Na3Co(NO2)6 (R-3): theory against experiment

Volume: calculated: r2SCAN+U 11.78 Å³/atom | experiment: 11.89 Å³/atom (293 K, diffraction); 11.70 Å³/atom (10 K, diffraction)